At the r2SCAN meta-GGA level, In3Al2P4As in Cm shows a calculated largest energy gap near the Fermi level of 1.712 eV and a calculated HOMO-LUMO gap of 1.712 eV.

At the DFT (PBEsol) level, the TaWGe2Si2 (100) surface in C2/m, no. 12 (thickness t = 4.1 Å) shows a density of states N(E) averaged over approximately EF ± 0.2 eV of 0.880 states/eV per atom.

According to r²SCAN+D3(BJ), the AlBAsSb (11-20) surface in R3m, no. 160 (thickness t = 7.8 Å) has an electron affinity χ of 4.42 eV.

According to r²SCAN+rVV10, a sheet of SnBiSbTe4 in R3m (1 layer) (remark: doubtful) has an E_vac − E_VBM of 5.17 eV.

According to MEAM (force field), CoNi4Al5 in P4/mmm (remark: without LO-TO splitting) has a highest phonon wavenumber at q = 0 (without LO–TO splitting) of 415 cm-1.

According to PBE+D3(BJ), a sheet of MgSn5O6 in Cm (2 layers) (remark: doubtful) has an electron affinity χ of 3.23 eV.

At the r2SCAN meta-GGA level, the (100) facet of rammelsbergite (NiAs2) in Pnnm, no. 58 (thickness t = 11.7 Å) shows a density of states N(E) averaged over approximately EF ± 0.2 eV of 0.291 states/eV per atom.

According to BLYP+D3, ZnAs in Pbca has a calculated min. direct gap of 0.772 eV.

According to r2SCAN meta-GGA, Zn2SiO4 phase II has an a of 7.013 Å and a length of lattice vector c of 6.441 Å. Experiment gives Zn2SiO4 (I-42d) a = 7.007, c = 6.464 Å (diffraction structure refinement).

At the DFT (PBE) level, Sn3Ge3N8 in Imm2 shows a calculated largest energy gap near the Fermi level of 0.520 eV and a calculated HOMO-LUMO gap of 0.520 eV.

At the DFT (PBEsol) level, neutral Li on the Hg site in CsCl-type LiHg in Pm-3m, no. 221 (supercell of 32 atoms) shows a density of states N(E) averaged over approximately EF ± 0.4 eV of 0.321 states/eV per atom.

According to r2SCAN meta-GGA, Cd4SSeTe2 in R3m has a calculated min. direct gap of 0.501 eV.